Computed values

With r2SCAN+U, we obtain for MgCoHfO$_4$ in #91 a shear modulus μ of 70 GPa and an elastic modulus of 183 GPa. With r2SCAN meta-GGA, we obtain for BaSc$_3$HfGeN$_3$ in #63 a shear modulus μ of 50 GPa and an elastic modulus of 121 GPa. With r2SCAN+rVV10, we obtain for La$_3$ZnAlSeS$_6$ in #173 a shear modulus μ of 29 GPa and an elastic modulus of 75 GPa. With r2SCAN meta-GGA, we obtain for Al4GeP3 in P-43m a shear modulus μ of 7 GPa and an elastic modulus of 20 GPa. Calculations on nickel(II) nitrate in #205 with r2SCAN+U yield a shear modulus μ of 19 GPa and an elastic modulus of 50 GPa. Calculations on Li$_6$MnO$_4$ in #137 with r2SCAN+U yield a shear modulus μ of 55 GPa and an elastic modulus of 137 GPa. Calculations on pyrochlore-type scandium disilicate with r2SCAN meta-GGA yield a shear modulus μ of 165 GPa and an elastic modulus of 410 GPa. Experiment gives Sc2Si2O7 (beta (type C), C2/m) a Young's modulus of 229 GPa (ceramic, 300 K, nanoindentation). With r2SCAN+rVV10, we obtain for RaBi$_2$Te$_4$ in #166 a shear modulus μ of 17 GPa and an elastic modulus of 44 GPa. With r2SCAN meta-GGA, we obtain for NaCu$_3$Hf$_2$O$_6$ in #12 a shear modulus μ of 40 GPa and an elastic modulus of 107 GPa. With r2SCAN+D4, we obtain for GaTeI in P3m1 a shear modulus μ of 12 GPa and an elastic modulus of 29 GPa. With r2SCAN meta-GGA, we obtain for NaSr2Y(CN2)4 in P-1 a shear modulus μ of 24 GPa and an elastic modulus of 62 GPa. With r2SCAN+rVV10, we obtain for LuInSe$_2$ in #166 a shear modulus μ of 27 GPa and an elastic modulus of 67 GPa.